| formula | symmetry | method | Reuss bulk modulus at 300 K by r2SCAN [GPa] | expt. |
|---|---|---|---|---|
| lithium carbide (Li2C2) | Immm | r2SCAN+rVV10, Reuss's bound at 300 K | 38.2 | bulk modulus 39 GPa (powder, synchrotron XRD in a diamond anvil cell) |
| La3Si6N11 | P4bm | r2SCAN, Reuss's bound at 300 K | 158.4 | - |
| Al2NiSr | Cmcm | r2SCAN, Reuss's bound at 300 K | 54.7 | - |
| ScGaS3 | P61 | r2SCAN, Reuss's bound at 300 K | 25.7 | - |